* Sm₂MnIr₂ (C2/m): PET-OMat-S (machine-learned potential) bulk modulus 104 GPa
* FeNi₄ (I4/m): DFT-PBEsol magnetic moment 1.01 μB per atom; vs observed: FeNi4 (fcc, Fm-3m): saturation moment per atom = 1 μB (0 K)
* ordered Sc₀.₂Al₀.₈N (Imm2): DFT-PBEsol lowest optical phonon at the zone centre (negative if imaginary) 156.2 cm⁻¹, mean electronic relative permittivity 5.265, long-wavelength refractive index (mean over directions) 2.295; vs observed: Sc0.2Al0.8N (wurtzite, P63mc): refractive index = 2.124 (film, at 1550 nm, in the basal plane, prism coupling)
* Co₅CuAl₄ (P4/mmm): PBEsol+SOC magnetic moment 0.08 μB per atom
* C₆H₉N₅Pd (P1̄), under an applied pressure of 2 GPa: rVV10 (remark: doubtful) hole mass (harmonic mean over directions) 2.896 m_e
* C18Br2F10N2S2 (P21/c): HSE06+D3 shortest distance from F to its first shell of neighbours 1.328 Å, longest distance from F to its first shell of neighbours 1.336 Å
* ordered Sn₁.₅GeSi₀.₅N₄ (R3m), uniaxial [11̄00] strain of -0.5%: PET-OMat-S (machine-learned potential) energy relative to the unstrained cell 0.308 meV/atom, uniaxial stress, positive in tension -1.688 GPa
* Sr₂Bi₂O₂Se₃ (C2/m), under an applied pressure of 2 GPa: hybrid DFT (HSE06) volume 23.7 Å³ per atom; vs observed: Sr2Bi2O2Se3 (P21/c) at ambient pressure: volume = 24.33 Å³/atom (295 K, diffraction)
* L11 PtCu (R3̄m), (101̄0)-plane biaxial strain: +1.6%: BLYP density of states within about 0.2 eV of the Fermi level 0.464 states/eV per atom, mean Fermi velocity 7.039 10⁵ m/s, energy relative to the unstrained cell 4.639 meV/atom, mean in-plane stress, positive in tension 3.769 GPa
* PdAu₂Sn₄ (R3̄m): vdW-DF-C09 volume 23.0 Å³ per atom
* Fe7Pt2Ni5 (P4/mmm): PBEsol+DMFT largest lasting moment of a d shell in the paramagnet 2.336 μB, largest instantaneous moment of a d shell 2.653 μB
* UAs₂ (Pnma), (100)-plane biaxial strain: +2.4%: DFT (r2SCAN) calculated band gap 0.00 eV; vs observed: unstrained UAs2 (P4/nmm): band gap = 0 eV (a metal, no gap)
* rutile SnO₂ (P4₂/mnm), uniaxial [110] strain of +1.6%: hybrid DFT (HSE06) volume 12.2 Å³ per atom; vs observed: unstrained SnO2 (P42/mnm): volume = 11.91 Å³/atom (diffraction)
* C₉H₇P₃ (P1̄): DFT (LDA) hole mass (harmonic mean over directions) 1.991 m_e
* BaSnZrTiO₆ (P4mm), (001)-plane biaxial strain: -0.75%: DFT (r2SCAN) volume 14.0 Å³ per atom
* MoRu₃Si₂ (P4/mmm): SevenNet-l3i5 (machine-learned potential) volume 13.5 Å³ per atom
* Nb₂Al (I4/mmm), cell parameters taken from Nb₂In: OFR2 density of states within about 0.2 eV of the Fermi level 1.024 states/eV per atom, mean Fermi velocity 2.940 10⁵ m/s
* Ba2N6IBr (Pm): DFT-PBEsol electron effective mass 0.91 electron masses
* GdCuOSe (P4/nmm): DFT-PBEsol magnetic moment 1.75 μB per atom
* Sn₂ZrPbO₆ (P4mm), under an applied pressure of 5 GPa: hybrid DFT (HSE06) calculated band gap 2.74 eV
* InSc2Al4N7 (R3m), -1% biaxial strain in the (0001) plane: DFT (r2SCAN) calculated band gap 1.92 eV
* Hf₂Fe₇ (C2/m): PBEsol+DMFT largest lasting moment of a d shell in the paramagnet 1.274 μB, largest instantaneous moment of a d shell 2.133 μB, mass enhancement of the quasiparticles 2.546
* Zr₂MnHg (P4/mmm), under an applied pressure of 7.5 GPa: PBEsol+SOC density of states within about 0.2 eV of the Fermi level 0.816 states/eV per atom
* Ti₃NbC₂N₂ (R3̄m), under an applied pressure of 12 GPa: DFT (r2SCAN) volume 9.8 Å³ per atom
* InBN₂ (R3m): DFT (r2SCAN) hole mass (harmonic mean over directions) 0.359 m_e
* Pt₂NiSi (Fmmm): DFT (r2SCAN) density 14.87 g/cm³, mean distance to the nearest neighbour 2.425 Å, lattice constant a 7.282 Å, lattice constant b 7.535 Å, lattice constant c 7.764 Å, mean distance from the Si site to its 12 nearest neighbours 2.677 Å
* hexagonal SrNiO₃, under an applied pressure of 3 GPa: hybrid DFT (HSE06) calculated smallest direct gap 3.204 eV, median energy of the optical transitions 5.490 eV
* MnFe₈Ni₃ (Pmmm), under an applied pressure of 2.5 GPa: hybrid DFT (HSE06) density of states within about 0.4 eV of the Fermi level 0.281 states/eV per atom, spin polarisation near the Fermi level -14.17 %, largest spin moment on one atom 3.913 μB
* ordered CsLaTe₀.₅Se₁.₅ (P3m1): DFT (r2SCAN) electron effective mass 0.61 electron masses
* InGa₄AlP₆ (Pmm2), uniaxial [001] strain of +1%: hybrid DFT (HSE06) lattice constant a 3.895 Å, lattice constant b 3.897 Å, lattice constant c 16.82 Å, density 3.946 g/cm³, mean distance to the nearest neighbour 2.387 Å, shortest distance from P to its first shell of neighbours 2.368 Å
* Zr₈CoPd₃ (P4/mmm), cell parameters taken from Ti₈CoPd₃: DFT-PBEsol mean distance to the nearest neighbour 2.645 Å, mean distance from the Zr site to its first shell of neighbours 2.879 Å
* LiY2Cu2 (P4/mbm): r²SCAN+D3(BJ) formation energy -0.13 eV per atom